DFT results

MgHg4SeTe4 (space group Imm2), at 1 GPa | PET-OMAD-S (machine-learned potential) | cell volume per atom: 32.2 Å³ per atom
LaYMo2B2N2 (space group #99) | DFT (LDA) | cell volume per atom: 13.3 Å³ per atom
CaCu2SiTe4 (space group #121) | DFT (LDA) | cell volume per atom: 28.4 Å³ per atom
ZnCd2STe2 (space group #156) | N12 | cell volume per atom: 29.3 Å³ per atom
AgZrZnSn (space group Pmmm) | DFT-r2SCAN | cell volume per atom: 19.1 Å³ per atom
Li2HgSe2 (space group #139) | DFT-PBEsol | cell volume per atom: 23.3 Å³ per atom
Mo5Al (space group #65) | DFT-r2SCAN | cell volume per atom: 15.4 Å³ per atom
TeSe3O12 (space group #3) | DFT-PBEsol | cell volume per atom: 11.2 Å³ per atom
La2EuCaMg2 (space group #139) | DFT-r2SCAN | cell volume per atom: 35.3 Å³ per atom
chromium diboride (space group #194) | r2SCAN-L | cell volume per atom: 7.8 Å³ per atom [lab value: CrB2 (P6/mmm): volume = 7.82 Å³/atom (diffraction)]
Ti4MoCo3 (space group #123) | rVV10 | cell volume per atom: 14.0 Å³ per atom
BaSrGa (space group #216) | DFT-PBEsol | cell volume per atom: 40.1 Å³ per atom